Within DFT-PBEsol, Hf2Mo2CN in Cmmm (ε_biax = +3% in the (010) plane, all other strains zero) is found to have a theoretical band gap of 0.00 eV. Within PET-OMat-S (machine-learned potential), In2Ga5As2Sb5 in Cm (+0.5% isotropic strain within the (100) plane) is found to have a volume of 30.1 Å³ per atom. the strontium ruthenium niobium oxide Sr2RuNbO6 in I4/m was studied in DFT-PBE, where its magnetic moment equals 0.09 μB per atom. orthorhombic NiGe in Pnma (-1% biaxial strain in the (001) plane) was studied in DFT-PBEsol, where its volume equals 13.0 Å³ per atom. As measured, unstrained NiGe (Pnma) has a volume of 13.40 Å³/atom (diffraction).